First-principles data

MoO3 [Pnna], neutral O interstitial, 32-atom cell by HSE06 hybrid DFT => calculated widest band gap in the vicinity of the Fermi level 2.672 eV, calculated highest occupied to lowest unoccupied eigenvalue gap 2.672 eV [experiment: undoped MoO3 (orthorhombic alpha-MoO3, Pnma): band gap 3.2 eV]
tetragonal HfZrGeSiO8 [I-4] by DFT (PBE) => atomic volume 10.4 Å^3/atom
2H-WTe2, two-dimensional (2D) nanosheet, 1-layer-thick film by DFT (PBE) => calculated band gap Eg 1.11 eV [experiment: WTe2 (6-layer polytype, Pmn21): band gap 0.03 eV (film, doped, 2 layers, 10 K, ARPES)]
B2 CoAl [Pm-3m], Ni substituting for Co, 25% Ni by DFT (PBE) => density of states within about 0.4 eV of the Fermi energy 0.516 states/eV per atom, electron spin polarization in an energy window around EF 16.31 %, total magnetization of the cell 0.844 Bohr magnetons, largest single-site spin moment (m_max) 0.285 Bohr magnetons
hexagonal NiAg [P-6m2] by PET-OMat-S (machine-learned potential) => atomic volume 14.3 Å^3/atom
trigonal WMo3N4 [P-3m1], neutral Mo vacancy defect (Vac_Mo) (site 2 of 2), 32-atom simulation cell by r2SCAN meta-GGA => density of states within about 0.4 eV of the Fermi energy 0.375 states/eV per atom
β-FeB [Pnma], (001) surface, 7.9 Å film by revPBE => density of states within about 0.2 eV of the Fermi energy 0.629 states/eV per atom, electron spin polarization in an energy window around EF -35.40 %, largest single-site spin moment (m_max) 1.963 Bohr magnetons
orthorhombic CoNiB2 [Pmn21], (100) slab, thickness t = 7.4 Å by DFT (PBEsol) => vacuum work function 5.36 eV
NiAs-type CrSb, (10-10) slab, thickness t = 10.1 Å by DFT-LDA (remark: doubtful) => density of states within about 0.2 eV of the Fermi energy 0.782 states/eV per atom
trigonal HfTi4S5Se5 [P3m1], As atom occupying a S lattice site (As_S) (site 3 of 5), dopant: As, 6.67% by PBE+D3(BJ) => density of states within about 0.4 eV of the Fermi energy 0.307 states/eV per atom
cubic Ag [Fm-3m], Au on a lattice site (Au_Ag), dopant: Au, 3.7% by DFT (PBE) => cell length a 4.151 Å, mean distance between the dopant and its 12 nearest neighbours 2.938 Å, ΔV_atom/V_atom 0.204 %
InGaS2, two-dimensional (2D) nanosheet by DFT (PBEsol) (remark: doubtful) => E_vac − E_CBM 4.46 eV
SnSi7 [R3m], Al substituting for Si (site 7 of 7), 3.57% Al by DFT (PBEsol) => cell length a 3.928 Å, c lattice constant 39.07 Å, mean distance between the dopant and its 4 nearest neighbours 2.461 Å, ΔV_atom/V_atom 0.649 %
trigonal TaMoN2 [P-3m1], (10-10) slab, thickness t = 9.9 Å by DFT (PBE) => density of states within about 0.2 eV of the Fermi energy 0.403 states/eV per atom
Ta2NbN3 [P-6], neutral Ta vacancy (6-fold site), 36-atom cell, from the pure elements by r2SCAN meta-GGA (remark: doubtful: it includes the strain energy of another functional's geometry) => energy of formation 4.36 eV
LiNiP, (100) film, about 8 Å thick (on the ordered crystal's own axes) by DFT (PBE) => vacuum work function 4.34 eV